Calculated properties

When rhombohedral CaLu2SnO6 in R3, no. 146 is calculated with PBEsol, the bulk modulus is 145 GPa.

We ran PBEsol on tetragonal YScCd in I4mm, no. 107 and found that its bulk modulus is 56 GPa.

When rhombohedral AgIrS2 in R-3m, no. 166 is calculated with PBEsol, the bulk modulus is 114 GPa.

When monoclinic Cd3HgZn2TeSe5 in Cm, no. 8 is calculated with Stillinger-Weber (force field), the bulk modulus is 57 GPa.

When Cu2MnGeSe3Te in Cm is calculated with PET-OMat-S (machine-learned potential), the bulk modulus is 54 GPa.

We ran PET-OMAD-S (machine-learned potential) on monoclinic Sn2Si7Ge in Cm, no. 8 and found that its bulk modulus is 72 GPa.

When orthorhombic ZrAgGa in Amm2, no. 38 is calculated with PET-OMat-S (machine-learned potential), the bulk modulus is 105 GPa.

When orthorhombic nickel diphosphide (NiP2) in Pnnm, no. 58 is calculated with PBEsol, the bulk modulus is 159 GPa.

When cubic Pb6HfO8 in Fm-3m, no. 225 is calculated with PBEsol, the bulk modulus is 95 GPa.

We ran PET-OMAD-S (machine-learned potential) on cubic Mg2Sc6O in Fm-3m, no. 225 and found that its bulk modulus is 62 GPa.

We ran PET-OMat-S (machine-learned potential) on orthorhombic HfRhNiCu in Pmmm, no. 47 and found that its bulk modulus is 179 GPa.

When orthorhombic Ag2CuMg in Pmm2, no. 25 is calculated with PBEsol, the bulk modulus is 96 GPa.

When trigonal HfTi3C2As2 in P3m1, no. 156 is calculated with PBEsol, the bulk modulus is 180 GPa.

When tetragonal Al2S2Te in I4_1md, no. 109 is calculated with r2SCAN, the bulk modulus is 32 GPa.

We ran PBEsol on Sc2PtGa3 in P3m1 and found that its bulk modulus is 98 GPa.

When tetragonal Hf2PdAu3 in P4mm, no. 99 is calculated with PET-OMAD-S (machine-learned potential), the bulk modulus is 165 GPa.

When orthorhombic gallium niobate (GaNbO4) in Cmcm, no. 63 is calculated with MACE-MPA-0 (machine-learned potential), the bulk modulus is 75 GPa.

When rhombohedral MgSbO3 in R-3, no. 148 is calculated with SevenNet-0 (machine-learned potential), the bulk modulus is 135 GPa.

We ran HSE06 on tetragonal Mg3IrAu2 in P4/mmm, no. 123 and found that its bulk modulus is 104 GPa.

When LuIrCoIn in F-43m is calculated with PBEsol, the bulk modulus is 160 GPa.

We ran PET-OMat-S (machine-learned potential) on Nd3BaN in Pm-3m and found that its bulk modulus is 40 GPa.

When rhombohedral NaInSeTe in R3m, no. 160 is calculated with PET-OMat-S (machine-learned potential), the bulk modulus is 20 GPa.

When Sr2MgSb2 in Cmc21 is calculated with PET-OMat-S (machine-learned potential), the bulk modulus is 31 GPa.

When orthorhombic SnCdSeTe in Pmc2_1, no. 26 is calculated with r²SCAN+rVV10, the bulk modulus is 35 GPa.

We ran PBEsol on tetragonal V2MoAl in P4_2/mmc, no. 131 and found that its bulk modulus is 195 GPa.

When cubic Y3AlN in Pm-3m, no. 221 is calculated with r2SCAN, the bulk modulus is 94 GPa.

We ran PET-OMat-S+D3(BJ) (machine-learned potential) on Co4Sb3AsS4 in P1 and found that its bulk modulus is 136 GPa.

Experiment gives AlAsO4 (low-quartz type, P3121) a bulk modulus of 36 GPa (single crystal, single-crystal X-ray diffraction in diamond-anvil cell). We ran SevenNet-l3i5 (machine-learned potential) on orthorhombic aluminum arsenate (AlAsO4) in Cmcm, no. 63 and found that its bulk modulus is 96 GPa.

We ran PBEsol on orthorhombic CaSnZnSb2 in Cmc2_1, no. 36 and found that its bulk modulus is 43 GPa.

When cubic Zr2Rh6B in Fm-3m, no. 225 is calculated with HSE06, the bulk modulus is 245 GPa.

We ran PET-OMAD-S+D3(BJ) (machine-learned potential) on trigonal KAsS2 in P-3m1, no. 164 and found that its bulk modulus is 52 GPa.

When tetragonal Al5As4Sb in I-4m2, no. 119 is calculated with PBEsol, the bulk modulus is 68 GPa.